DFT results

According to LAK, K$_2$AgSbBr$_6$ (Fm-3m) has a directionally averaged hole effective mass (harmonic mean) of 0.339 m0.
According to CHGNet 0.3.0 (machine-learned potential), TaNb2VO10 (Pm) has a volume per atom of 14.0 Å³/atom.
According to MACE-MPA-0 (machine-learned potential), V$_2$O$_5$ (Cmmm) has a volume per atom of 12.0 Å³/atom. Experiment gives V2O5 (Pmmn) a volume of 12.91 Å³/atom (diffraction).
According to PBE, WMo$_5$ (P4/mmm) (-2.4% [001] uniaxial strain, lateral dimensions fixed) has a density of states within about 0.2 eV of the Fermi energy of 0.561 states/eV per atom.
According to LDA, a sheet of GaSe (-1% biaxial strain in its plane) has a computed band gap E$_g$ of 2.40 eV.
According to PBE, NaAgS (Pnma) (at a pressure of 8 GPa) has a volume per atom of 17.3 Å³/atom.
According to LDA, ZrAl$_8$ (I4/mmm) has a computed band gap E$_g$ of 0.00 eV.
At the r2SCAN level, Al$_2$AsN (Cm) ((010) in-plane biaxial strain of -0.5%) shows a volume per atom of 15.5 Å³/atom.
According to PBE, HgBiO2 (P63/mmc) (at 1.5 GPa) has a volume per atom of 19.8 Å³/atom.
At the PBE level, CuO (F-43m) shows a volume per atom of 11.8 Å³/atom. Experiment gives CuO (C2/c) a volume of 9.85 Å³/atom (diffraction).
At the rVV10 level, Ge$_2$SbInSe$_5$ (P3m1) (remark: doubtful) shows a directionally averaged hole effective mass (harmonic mean) of 0.336 m0.
According to PBE+D3(BJ), orthorhombic SiS2 (Ibam) (at 4 GPa) has an ε$_s$ of 6.8.